GaAs; GFN1-xTB (tight binding); shear modulus (Hill average): 29.64 GPa; Young's modulus (Hill average): 75.58 GPa; elastic constant C11: 83.77 GPa; elastic constant C12: 42.11 GPa; elastic constant C44: 37.54 GPa; Poisson's ratio (Hill average): 0.275 [expt.: shear modulus 48.8 GPa (zincblende, isotropic polycrystal average), Young's modulus 123 GPa, C11 120 GPa (zincblende), C12 53.8 GPa (zincblende, 300 K, recommended value), C44 59.4 GPa (at room temperature, on a single crystal), Poisson's ratio 0.24]
SnHfSrBaO6 [P4_2/m, tetragonal]; PBEsol (remark: doubtful); hole mass (harmonic mean over directions): 1.304 m_e
In8CuAu [C222, orthorhombic]; MACE-MPA-0 (machine-learned potential); energy of formation: -0.05 eV per atom
HfY2SiO7 [Cm, monoclinic], -0.5% uniaxial strain along [001]; PBE0@PBE; theoretical smallest direct gap: 7.350 eV
WNa2O4 [Cmcm, orthorhombic]; PBE; theoretical smallest direct gap: 4.604 eV
TiWO4 [Cmmm, orthorhombic], +1.2% shear strain between [100] and [001]; PBE; density of states within about 0.2 eV of the Fermi level: 0.624 states/eV per atom; energy relative to the unstrained cell: 0.618 meV/atom; shear stress: 1.476 GPa
SnGe9Si6 [P3m1], +0.5% uniaxial strain along [0001]; GFN1-xTB (tight binding); volume: 23.8 Å³ per atom
TiGe3O8 [C2/m, monoclinic]; PBE; mean electron mass: 1.15 electron masses
GeSi3O8 [Immm, orthorhombic]; PBEsol; longest distance from Si to its first shell of neighbours: 1.867 Å
Ni4Ti4GeSi3 [Pm, monoclinic], at 8 GPa; PBEsol; volume: 12.5 Å³ per atom
cubic perovskite ZrCaO3, at 1.5 GPa; r²SCAN; volume: 13.8 Å³ per atom [expt.: ZrCaO3 (Pm-3m) at ambient pressure: volume 12.99 Å³/atom (diffraction)]
AlGa5Sb6 [C222, orthorhombic]; PET-OMat-S (machine-learned potential); energy of formation: -0.14 eV per atom
wurtzite GaSb [P63mc]; r²SCAN; shear modulus (Hill average): 33.07 GPa; Young's modulus (Hill average): 82.36 GPa; elastic constant C11: 100.9 GPa; elastic constant C12: 37.13 GPa; elastic constant C13: 21.36 GPa [expt.: GaSb (F-43m): Young's modulus 85 GPa (polycrystal, 298 K); GaSb (phase not stated): shear modulus 34.2 GPa (isotropic average)]
TaNbW5Mo [R3m], -1.6% biaxial strain in the (0001) plane; r²SCAN; energy relative to the unstrained cell: 11.71 meV/atom; mean in-plane stress, positive in tension: -7.059 GPa
Bi2Tl [P6/mmm, hexagonal]; PET-OMAD-S (machine-learned potential); volume: 30.4 Å³ per atom
ZnSiO3 [Ibam, orthorhombic]; PBE; lattice constant a: 9.470 Å; lattice constant b: 11.01 Å; lattice constant c: 5.532 Å; density: 3.257 g/cm³; mean distance to the nearest neighbour: 1.702 Å; shortest distance from O to its first shell of neighbours: 1.635 Å [expt.: ZnSiO3 (ilmenite, R-3): density 5.253 g/cm³ (X-ray density, powder X-ray diffraction)]
Al2PSb [P3m1, trigonal], -2% uniaxial strain along [11-20]; CHGNet 0.3.0 (machine-learned potential); lowest optical phonon at the zone centre (negative if imaginary): 63.59 cm⁻¹
ZnBeSeTe [P3m1, trigonal]; r²SCAN; energy of formation: -0.58 eV per atom
Al3YO6 [C2/m, monoclinic], -1.2% biaxial strain in the (001) plane; r²SCAN; mean electron mass: 0.41 electron masses
SnNi4Nb [F-43m, cubic]; PBEsol; density: 9.643 g/cm³; mean distance to the nearest neighbour: 2.515 Å; lattice constant a: 6.749 Å; mean distance from the Nb site to its 16 nearest neighbours: 2.828 Å
Mo2AlKO8 [P-3m1, trigonal], +2.4% biaxial strain in the (0001) plane; PET-OMat-S (machine-learned potential); energy relative to the unstrained cell: 9.064 meV/atom; mean in-plane stress, positive in tension: 3.569 GPa
rock salt ZnO [Fm-3m, cubic], +1.6% biaxial strain in the (001) plane, other dimensions held; PBE+D3(BJ); hole mass (harmonic mean over directions): 0.774 m_e; energy relative to the unstrained cell: 5.657 meV/atom; mean in-plane stress, positive in tension: 5.433 GPa [expt.: unstrained ZnO (wurtzite, P63mc): hole mass 0.59 m_e (single value)]
Co3Fe [Pm-3m]; AM05; net moment: 1.73 μB per atom
PbGeCO [P3m1, trigonal], on the lattice of PbSnCO; rev-vdW-DF2; mean distance to the nearest neighbour: 2.075 Å; mean distance from the Ge site to its 4 nearest neighbours: 2.073 Å